Ni2AuZn (P4/mmm), neutral Au-on-Zn antisite, 32-atom cell
functional: PBEsol
electronic density of states near the Fermi level (within about 0.4 eV): 1.057 states/eV per atom
spin polarization around the Fermi energy: -22.74 %
total magnetization of the cell: 3.607 μB
largest local spin magnetic moment μ_spin: 0.240 μB

CaCu₆Sb₄ (P3), neutral missing copper atom (VCu) (10-fold site), 33-atom simulation cell
functional: HSE06
electronic density of states near the Fermi level (within about 0.4 eV): 0.308 states/eV per atom

Sn3Ge4Si5 (P1), neutral Si vacancy (next to 2 Ge, 1 Si and 1 Sn), 24-atom cell
functional: PBEsol
electronic density of states near the Fermi level (within about 0.4 eV): 0.220 states/eV per atom

L12 TiPd₃, manganese at the titanium position (MnTi), 1 out of 8
functional: MS-PBEl
electronic density of states near the Fermi level (within about 0.4 eV): 0.354 states/eV per atom
spin polarization around the Fermi energy: 2.09 %
total magnetization of the cell: 4.62 μB
largest local spin magnetic moment μ_spin: 4.223 μB

PtCu₆Zn (P4/mmm), neutral missing copper atom (VCu) (site 1 of 2), 32-atom simulation cell
functional: LDA
electronic density of states near the Fermi level (within about 0.4 eV): 0.284 states/eV per atom

Mg₃Rh₃In (R3̄m), iridium at the rhodium position (IrRh), 1 out of 12
functional: HSE12
electronic density of states near the Fermi level (within about 0.4 eV): 0.201 states/eV per atom

Ca3Ag2Al9 (C2/m)
functional: LDA
electronic density of states near the Fermi level (within about 0.4 eV): 0.276 states/eV per atom

Sc4Ge2N (I4/mmm)
functional: SOGGA11
electronic density of states near the Fermi level (within about 0.4 eV): 0.646 states/eV per atom

Zr₇C₂N₅ (P1̄), phosphorus at the nitrogen position (PN) (site 1 of 3), 1 out of 10
functional: HSE06
electronic density of states near the Fermi level (within about 0.4 eV): 0.254 states/eV per atom

gamma-Nb₅Si₃, antimony at the niobium position (SbNb) (8-fold site), 1 out of 20
functional: AM05
electronic density of states near the Fermi level (within about 0.4 eV): 0.713 states/eV per atom

Nb₁₂Pd₃In (Pmmm), neutral missing niobium atom (VNb) (site 4 of 5), 32-atom simulation cell
functional: rev-vdW-DF2
electronic density of states near the Fermi level (within about 0.4 eV): 1.081 states/eV per atom

Sc₄RuPd₃ (P4/mmm)
functional: optB88-vdW
electronic density of states near the Fermi level (within about 0.4 eV): 0.565 states/eV per atom

Co3Cu4 (R-3m)
functional: PBEsol
electronic density of states near the Fermi level (within about 0.4 eV): 0.909 states/eV per atom
spin polarization around the Fermi energy: -59.40 %
shear modulus (VRH average): 79.67 GPa
E_Hill: 210.1 GPa
stiffness matrix element C11: 343.0 GPa
stiffness matrix element C12: 151.6 GPa

Ta4NbSe4 (I4/m)
functional: PBEsol
electronic density of states near the Fermi level (within about 0.4 eV): 0.507 states/eV per atom
excess enthalpy over a mechanical mixture of I4/m Nb₅Se₄ and I4/m Ta₅Se₄: 18.22 meV atom⁻¹

Sr₂In₃ (Fdd2), neutral missing indium atom (VIn) (10-fold site), 30-atom simulation cell
functional: r2SCAN+SOC
electronic density of states near the Fermi level (within about 0.4 eV): 0.510 states/eV per atom

Zr₄GaSi (I422), aluminum at the gallium position (AlGa), 1 out of 4
functional: PBEsol
electronic density of states near the Fermi level (within about 0.4 eV): 0.843 states/eV per atom

Ba₂Au₃Si (Pmm2), neutral oxygen interstitial defect (Oᵢ), 24-atom simulation cell
functional: TM
electronic density of states near the Fermi level (within about 0.4 eV): 0.435 states/eV per atom

Ta₂W₂VC₅ (I4/mmm), neutral oxygen interstitial defect (Oᵢ), 50-atom simulation cell
functional: BEEF-vdW
remark: doubtful: the cells may differ in a second way, such as a distortion that only some of them made, so their differences needn't come from the stated change
electronic density of states near the Fermi level (within about 0.4 eV): 0.436 states/eV per atom

Hf₃Co₂Ga₄ (P6̄), tin at the gallium position (SnGa) (9-fold site), x_Sn = 12.5%
functional: r2SCAN
electronic density of states near the Fermi level (within about 0.4 eV): 0.417 states/eV per atom

Sc₄Rh₇Ge₆ (Im3̄m), bismuth at the germanium position (BiGe), x_Bi = 16.7%
functional: r2SCAN
electronic density of states near the Fermi level (within about 0.4 eV): 0.378 states/eV per atom

Sr₅Bi₃ (P6₃/mcm), potassium at the strontium position (KSr) (14-fold site), 1 out of 20
functional: r2SCAN
remark: doubtful: a missing or small moment may come from starting with too little spin, or none
electronic density of states near the Fermi level (within about 0.4 eV): 0.256 states/eV per atom

Hf₂FePdCu₂Al₂ (Pmm2), gold at the palladium position (AuPd), 1 out of 4
functional: r2SCAN+rVV10
electronic density of states near the Fermi level (within about 0.4 eV): 0.403 states/eV per atom
total magnetization of the cell: 0.000 μB
largest local spin magnetic moment μ_spin: 1.971 μB

La₃Ir₃Ga₂ (P2₁/m), neutral missing lanthanum atom (VLa) (8-fold site), 32-atom simulation cell
functional: PBEsol
electronic density of states near the Fermi level (within about 0.4 eV): 0.640 states/eV per atom

AgCu7 (Cmmm)
functional: r2SCAN+D4
electronic density of states near the Fermi level (within about 0.4 eV): 0.278 states/eV per atom

BaCuSn (P6̄m2), nickel at the copper position (NiCu), 1 out of 8
functional: PBEsol
electronic density of states near the Fermi level (within about 0.4 eV): 0.772 states/eV per atom

Nb₅V₃C₃N₅ (P3m1), hafnium at the niobium position (Hf_Nb) (site 1 of 5), x_Hf = 5%
functional: PBEsol
electronic density of states near the Fermi level (within about 0.4 eV): 0.532 states/eV per atom

SnNi₃S₂Se₂ (C2), neutral missing sulfur atom (VS), 32-atom simulation cell
functional: PBEsol
electronic density of states near the Fermi level (within about 0.4 eV): 0.784 states/eV per atom

L12 Pt₃Ag (Pm3̄m)
functional: LDA
electronic density of states near the Fermi level (within about 0.4 eV): 0.909 states/eV per atom

UFeGe (P21/m), Si substituting for Ge (3-fold site), 1 in 8
functional: PBEsol+SOC
remark: doubtful
electronic density of states near the Fermi level (within about 0.4 eV): 1.526 states/eV per atom
total magnetization of the cell: 4.902 μB
largest local spin magnetic moment μ_spin: 1.167 μB
magnitude of the largest atomic orbital magnetic moment: 1.205 μB

Ta₄NbMo₂ (Cmmm)
functional: r2SCAN+SOC
electronic density of states near the Fermi level (within about 0.4 eV): 0.852 states/eV per atom
excess enthalpy over a mechanical mixture of P6/mmm Ta₄Nb₃ and P6/mmm Ta₄Mo₃: -5.619 meV atom⁻¹

Mn₃SnN (Cmcm)
functional: BEEF-vdW
electronic density of states near the Fermi level (within about 0.4 eV): 0.830 states/eV per atom
spin polarization around the Fermi energy: -28.83 %
largest local spin magnetic moment μ_spin: 2.519 μB
measured: Mn3SnN (Pm-3m): ordered moment 2.5 μB (powder, for Mn, 250 K, neutron diffraction)

La2Ir3CoSi4 (P-4m2), neutral Si-on-Ir antisite (site 1 of 3), 30-atom cell
functional: r2SCAN
electronic density of states near the Fermi level (within about 0.4 eV): 0.426 states/eV per atom